Simulation summary

Task: estimate the DFT-r2SCAN result for trigonal TiAgTe₂ [P3̄m1, trigonal].
Answer: volume 24.9 Å³ per atom

Q: What does DFT-r2SCAN give for K2InGaSeS3 [C2/c]?
A: The formation energy from the elements is -1.18 eV per atom.

Task: estimate the DFT-PBEsol result for tetragonal Zn₂Ru₂La₃P [I4/mmm, tetragonal].
Answer: mass density 7.44 g/cm^3, energy above the convex hull of competing phases 130 meV atom⁻¹ and electronic DOS g(EF) 0.58 per eV per atom

Q: What does DFT-r2SCAN give for MnPd12Au8In3 [P3m1]?
A: The mass density is 13.76 g/cm^3, the energy above the convex hull of competing phases is 51 meV atom⁻¹, the E_coh is 3.93 eV per atom and the electronic DOS g(EF) is 0.52 per eV per atom.

Task: estimate the DFT-r2SCAN result for the (010) surface of Ga2SiO5 [Pnnm].
Answer: valence band maximum below the vacuum level 7.58 eV

Task: estimate the DFT-r2SCAN result for the (110) surface of CoN [F-43m].
Answer: γ_surf 1.50 J/m²

Task: estimate the DFT-r2SCAN result for the (101̄2) face of hexagonal Ni₅CoGe₃ [P6₃/mcm, hexagonal].
Answer: γ_surf 1.62 J/m²

Task: estimate the DFT-r2SCAN result for tetragonal Ga₂Ta [I4/mmm, tetragonal].
Answer: magnetic moment 0.00 Bohr magnetons per atom

Q: What does r2SCANh give for orthorhombic LaAsS [Pnma, orthorhombic]?
A: The magnetic moment is 0.00 Bohr magnetons per atom.

Q: What does DFT-r2SCAN give for monoclinic Ta₂Sr₄O₉ [P2₁/c, monoclinic]?
A: The formation energy from the elements is -3.28 eV per atom.

Task: estimate the DFT-r2SCAN result for cubic ReNb [Pm3̄m, cubic].
Answer: magnetic moment 0.00 Bohr magnetons per atom

Q: What does r2SCAN+rVV10 give for monoclinic In₉Mg [P2/m, monoclinic]?
A: The magnetic moment is 0.00 Bohr magnetons per atom.

Q: What does r2SCAN+rVV10 give for orthorhombic SnGe₂S₃ [Pnma, orthorhombic]?
A: The volume is 22.2 Å³ per atom.

Task: estimate the DFT-r2SCAN result for the (101̄) face of monoclinic Nb₈La₃O₂₄ [C2/m, monoclinic].
Answer: γ_surf 1.04 J/m²

Task: estimate the optB86b-vdW result for rhombohedral CuIrBa₂ [R3m, rhombohedral].
Answer: formation energy from the elements -0.17 eV per atom

Q: What does r2SCAN+rVV10 give for monoclinic ordered Hg₀.₅Cd₀.₅P₂ [P2₁/c, monoclinic]?
A: The formation energy from the elements is -0.07 eV per atom.

Q: What does DFT-r2SCAN give for the (111̄) face of monoclinic Ni₉Zr₈Si₇ [Cm, monoclinic] (ISPIN = 1)?
A: The γ_surf is 2.14 J/m².

Q: What does DFT-r2SCAN give for RhTc2O6 [P42/mnm]?
A: The calculated Eg (direct) is 0.29 eV.

Q: What does DFT-r2SCAN give for norsethite barium magnesium carbonate [R3̄c, rhombohedral]?
A: The volume is 12.2 Å³ per atom.
Measurements on BaMg(CO3)2 (R32) find a volume of 12.21 Å³/atom (diffraction).

Task: estimate the DFT-r2SCAN result for orthorhombic Hf₂ScGe₃ [Pnma, orthorhombic].
Answer: bulk modulus B 121 GPa

Q: What does DFT-r2SCAN give for tetragonal Ti₅N₇ [P4/mmm, tetragonal]?
A: The formation energy from the elements is -1.55 eV per atom.

Q: What does r2SCAN0 give for monoclinic HfSi₂₃O₄₈ [C2/m, monoclinic]?
A: The mass density is 4.70 g/cm^3 and the energy above the convex hull of competing phases is 176 meV atom⁻¹.

Q: What does DFT-PBEsol give for hexagonal Ga₃Pd₂La [P6/mmm, hexagonal]?
A: The formation energy from the elements is -0.79 eV per atom.

Task: estimate the DFT-HSE06 result for monoclinic Al₄MgAs₄Te [P2₁, monoclinic].
Answer: calculated Eg (direct) 2.54 eV